First-principles data

1. Pt$_3$Cu$_7$ in Cm, No. 8: PET-OMat-S (machine-learned potential) volume 13.1 Å³/atom
2. Al$_2$PSb in I-42d, No. 122: PBEsol volume 24.4 Å³/atom
3. MgPbMo$_2$O$_8$ in I-4, No. 82: PBEsol volume 12.8 Å³/atom
4. Cd$_4$HgS$_4$Te in Cm, No. 8: PBEsol volume 26.6 Å³/atom
5. Ba2ZnWO6 in Fm-3m: PBEsol volume 13.2 Å³/atom [experiment: volume 13.37 Å³/atom (diffraction)]
6. Be$_4$Mg$_2$SeTe$_5$ in Cm, No. 8: PBEsol volume 24.5 Å³/atom
7. HfTe$_2$ in I-42d, No. 122: PBEsol volume 36.7 Å³/atom
8. rhombohedral P: rev-vdW-DF2 volume 16.1 Å³/atom [experiment: P (Cmce): volume 19.03 Å³/atom (293 K, diffraction)]